Simulation summary

monoclinic Li3TaO4 (P2/c); HSE06; calculated direct gap Eg^dir 6.32 eV; calculated band gap including spin-orbit coupling 6.20 eV [observed: Li3TaO4 (alloy, Fm-3m): smallest direct gap = 4.95 eV (diffuse reflectance), band gap = 4.65 eV]
trigonal MgZn4S5 (P3m1); HSE06; calculated direct gap Eg^dir 3.50 eV
monoclinic ZrMo2O8 (C2/m); HSE06; calculated direct gap Eg^dir 4.43 eV; calculated band gap including spin-orbit coupling 4.28 eV
rhombohedral Cu3NbTe3S (R3m); HSE06; calculated direct gap Eg^dir 2.22 eV
monoclinic TlZnAsO4 (P2_1); HSE06; calculated direct gap Eg^dir 4.72 eV
SrCu2SiSe4 (I222); HSE06; calculated direct gap Eg^dir 1.30 eV
cubic AcAlO3 (Pm-3m); HSE06; calculated direct gap Eg^dir 5.59 eV; calculated band gap including spin-orbit coupling 5.42 eV
hexagonal LuNbN2 (P6_3/mmc); HSE06; calculated direct gap Eg^dir 0.72 eV
BaSrY4O8 (Pmc21); HSE06; calculated direct gap Eg^dir 5.01 eV; calculated band gap including spin-orbit coupling 5.01 eV; calculated density 5.59 g/cm³; E_hull (compound itself excluded from the hull) 3 meV atom⁻¹
monoclinic Y4C7 (P2_1/c); HSE06; calculated direct gap Eg^dir 1.23 eV
monoclinic Cu2MoO5 (C2/m); HSE06; calculated direct gap Eg^dir 3.16 eV; calculated band gap including spin-orbit coupling 3.07 eV
1T-PtS2 (P-3m1); HSE06; calculated direct gap Eg^dir 1.40 eV
cubic SrO (Pm-3m); r²SCAN; calculated direct gap Eg^dir 3.36 eV [observed: SrO (NaCl structure, Fm-3m): smallest direct gap = 5.79 eV (2 K, at X)]
orthorhombic TlAc3O6 (Cmc2_1); HSE06; calculated direct gap Eg^dir 3.09 eV
orthorhombic Sr2SnSe4 (Ama2); HSE06; calculated direct gap Eg^dir 2.90 eV
Al2Si2O7 (C2/c); HSE06; calculated direct gap Eg^dir 7.20 eV
Cs2ZnSnTe4 (I-42m); r2SCAN+rVV10; calculated direct gap Eg^dir 1.58 eV
monoclinic Ag2SiSe3 (Cc); HSE06; calculated direct gap Eg^dir 2.19 eV; calculated band gap including spin-orbit coupling 1.99 eV
Ca4ZnSe5 (R3m); r2SCAN+rVV10; calculated direct gap Eg^dir 1.98 eV
orthorhombic W2Sb2O9 (Pbcn); r2SCANh; calculated direct gap Eg^dir 3.11 eV; calculated band gap including spin-orbit coupling 3.00 eV; calculated density 7.01 g/cm³; E_hull (compound itself excluded from the hull) 18 meV atom⁻¹
CaGeO3 wollastonite (P-1); r2SCANh; calculated direct gap Eg^dir 5.36 eV; calculated density 3.71 g/cm³; E_hull (compound itself excluded from the hull) 10 meV atom⁻¹ [observed: density = 3.75 g/cm³ (wollastonite type)]
scheelite-type YAsO4 (I41/a); HSE06; calculated direct gap Eg^dir 6.18 eV; calculated band gap including spin-orbit coupling 6.18 eV
tetragonal MgCdGe2P4 (I-4); HSE06; calculated direct gap Eg^dir 2.18 eV
rhombohedral Al6MoO12 (R-3); HSE06; calculated direct gap Eg^dir 3.83 eV; calculated band gap including spin-orbit coupling 3.74 eV